Calculations on Cu2SiSe3 (space group #9) (+2.25% biaxial strain in the (010) plane, other dimensions held) with B3LYP yield a computed Eg of 1.53 eV. Calculations on Mg6BiSbN (space group #216) with GGA-PBEsol yield an average DOS within approximately ±0.2 eV of the Fermi level of 0.410 states/eV per atom. With HSE, we obtain for rock salt SnSe (+2.25% biaxial strain in the (111) plane) a V/N of 27.6 Å³/atom. Measurements on unstrained SnSe (Fm-3m) find a volume of 27.27 Å³/atom (diffraction). With vdW-DF-cx, we obtain for alpha-PbO2-type GeO2 (remark: doubtful) a direction-averaged hole mass mh (harmonic mean) of 0.809 m0.